Simulation summary

At the DFT-PBEsol level, InLi3O2 (space group Cmme) shows a D(E) averaged from about 0.4 eV below to about 0.4 eV above EF of 0.157 states/eV per atom.
At the DFT-PBEsol level, B2 NiMn (space group Pm3̄m, No. 221) shows a D(E) averaged from about 0.2 eV below to about 0.2 eV above EF of 0.762 states/eV per atom, an average vF of 3.456 10⁵ m/s, a spin polarization ratio near the Fermi energy of -65.03 %, a largest on-site spin moment of 3.428 μ_B, a directionally averaged bare plasma frequency of 5.588 eV and a direction-averaged resistivity scaling figure of merit (ρ0λ) of 7.691 10⁻¹⁶ Ω m².
According to DFT-PBE, zincblende zinc(II) selenide has a GH of 27.42 GPa, a Young's modulus (Voigt–Reuss–Hill average) of 70.94 GPa, a C11 of 80.34 GPa, a C12 of 45.71 GPa and a C44 of 37.32 GPa. When it is measured, the shear modulus is 29.1 GPa, the Young's modulus is 68.9 GPa, the C11 is 90.09 GPa (single crystal, 298 K), the C12 is 49.8 GPa (298 K) and the C44 is 44.1 GPa (cubic ZnS structure).
At the DFT-PBEsol level, MoP (space group P-6m2) (-3% uniaxial strain along [11-20]) shows an atomic volume of 13.9 Å³/atom. When unstrained MoP (P-6m2) is measured, the volume is 14.35 Å³/atom (diffraction).
At the SevenNet-l3i5 (machine-learned potential) level, intermetallic Au₂Al (space group P6₃/mmc, No. 194) shows an atomic volume of 17.1 Å³/atom.
At the DFT (LDA) level, the gallium aluminum nitride Ga₃AlN₄ (space group P3m1, No. 156) shows a calculated VBM–CBM gap of 2.50 eV. Experiment gives Al0.25Ga0.75N (alloy) an optical gap of 4.2 eV (film, nanostructure, 10 K, approximate absorption edge, waveguide layer in GaN quantum dot heterostructure, photoluminescence excitation).
At the DFT (LDA) level, Cd₂STe (space group P4̄m2, No. 115) (biaxially strained by +0.5% in the (110) plane) shows an atomic volume of 27.8 Å³/atom.
According to PBE+D3(BJ), Ga₄Se₃Te₃ (space group P2/m, No. 10) has a ΔHf of -0.31 eV per atom.
At the PW91 level, a 2D sheet of W₂Se₃S (isotropic in-plane strain of +0.5%) shows a calculated minimum direct band gap of 1.692 eV.
At the rev-vdW-DF2 level, SnPbO2 (space group Cmc21) (+3% biaxial strain in the (001) plane) shows a longest Pb bond length in the first coordination shell of 2.573 angstrom and a strain along the (001) plane normal of -2.545 %.
According to DFT-PBE, the indium aluminum oxide In₃AlO₆ (space group R3, No. 146) (remark: doubtful) has a harmonic average of the effective mass of holes over crystal directions of 2.951 m_0.
At the DFT (LDA) level, the cobalt palladium nickel germanide CoPd₂NiGe₄ (space group Pm, No. 6) (-1.5% uniaxial strain parallel to [001]) shows a D(E) averaged from about 0.2 eV below to about 0.2 eV above EF of 0.317 states/eV per atom, an E_strain of 1.240 meV per atom and an axial stress under uniaxial loading (tensile positive) of -1.821 GPa.
At the MACE-MPA-0 (machine-learned potential) level, Ba2BiNbO6 (space group Pmm2) (remark: without LO-TO splitting) shows a highest Γ-point phonon frequency of 705 cm-1.
At the DFT-PBE level, HfSi₃O₈ (space group P2, No. 3) (ε_biax = +1.5% in the (001) plane, all other strains zero) shows an average in-plane stress (tensile positive) of 8.426 GPa.
At the DFT (r2SCAN) level, NbTa3Si4 (space group Pmmm) shows an atomic volume of 15.7 Å³/atom.
At the HSEsol level, the copper indium gallium sulfide Cu₂InGaS₄ (space group I4̄, No. 82) shows a calculated VBM–CBM gap of 1.63 eV.
At the DFT (LDA) level, SiTeBr2 (space group C2/m) (remark: doubtful: it includes the strain energy of another functional's geometry) shows a ΔHf of -0.25 eV per atom.
According to DFT-PBE, intermetallic IrIn₂ (space group Fddd, No. 70) (biaxially strained by -0.8% in the (010) plane) has an atomic volume of 20.4 Å³/atom.
At the rev-vdW-DF2 level, TiMoSeTe₃ (space group P3m1, No. 156) (-4.5% uniaxial strain parallel to [112̄0]) shows a lattice parameter a of 3.557 angstrom, a length of lattice vector c of 13.91 angstrom, a volumetric mass density of 6.826 g/cm³, a mean nearest-neighbour distance of 2.678 angstrom, a shortest Se–X distance (X in the first shell) of 2.555 angstrom and a longest Se bond length in the first coordination shell of 2.601 angstrom.
According to DFT (r2SCAN), cubic perovskite BTO (+2% uniaxial strain parallel to [111]) has a calculated VBM–CBM gap of 2.01 eV. Experimentally, unstrained BaTiO3 (Pm-3m) has a band gap of 3.41 eV (thermal gap from high-temperature equilibrium conductivity (above 600 C), conductivity minimum vs PO2).
According to DFT-PBE, MgZn7O8 (space group Pm) (remark: doubtful: it includes the strain energy of another functional's geometry) has a ΔHf of -1.56 eV per atom.
At the PBEsol0 level, the gallium aluminum nitride Ga₅AlN₆ (space group R3, No. 146) shows a calculated minimum direct band gap of 4.234 eV.
At the DFT-PBE level, the cobalt gold selenide CoAuSe₄ (space group P2₁/c, No. 14) (biaxially strained by +2% in the (001) plane) shows a longest Au bond length in the first coordination shell of 3.055 angstrom and a strain along the (001) plane normal of -1.449 %.
At the r2SCAN+rVV10 level, a 2D sheet of aluminum nitride (AlN) shows an E_vac − E_CBM of 2.14 eV.
At the DFT (LDA) level, the hafnium tin oxide Hf₃SnO₈ (space group C2/c, No. 15) shows an atomic volume of 10.7 Å³/atom.
At the DFT (r2SCAN) level, WCo7 (space group Pmm2) (remark: doubtful: it includes the strain energy of another functional's geometry) shows a ΔHf of 0.12 eV per atom.
According to PBE+U, MnSeO4 (space group Cmcm) (spins alternating (001) planes) has a largest on-site spin moment of 4.082 μ_B. When MnSeO4 (α, NiSO4 type, Cmcm) is measured, the ordered moment is 4.76 μB (for Mn, 5 K, neutron diffraction).
According to DFT-PBE, intermetallic Co₁₀NiCu (space group P3m1, No. 156) (biaxially strained by +1.6% in the (0001) plane) has a largest on-site spin moment of 1.780 μ_B and an average in-plane stress (tensile positive) of 6.403 GPa.
At the DFT (LDA) level, cadmium metastannate (CdSnO₃) (space group C2/m, No. 12) (biaxially strained by +2% in the (001) plane) shows an average in-plane stress (tensile positive) of 3.985 GPa.
According to hybrid DFT (HSE06), Li₄Co₃OF₈ (space group Cm, No. 8) has a largest on-site spin moment of 2.664 μ_B.
At the PET-MAD-S 1.6 (machine-learned potential) level, the cadmium zinc selenide CdZnSe₂ (space group R3̄m, No. 166) shows an atomic volume of 20.8 Å³/atom.
At the WC level, Fe4N (space group Pm-3m) (on the lattice of V4N) shows a magnetization M of 2.06 Bohr magnetons per atom. In the lab, unstrained Fe4N (Pm-3m) shows a saturation moment per atom of 1.8 μB.